DFT results

Measurements on SrZnF4 (I41/a) find a volume of 14.42 Å³/atom (diffraction). At the r2SCAN level, scheelite-type SrZnF₄ shows a volume of 14.4 Å³/atom.
According to PBEsol, Cr₃Ni (space group Cmmm) has a volume of 10.9 Å³/atom.
According to r2SCAN, ZrPdSi (space group Pnma) has a volume of 16.4 Å³/atom.
At the r2SCAN level, Ga₂Al₃NP₄ (space group R3m) shows a volume of 18.2 Å³/atom.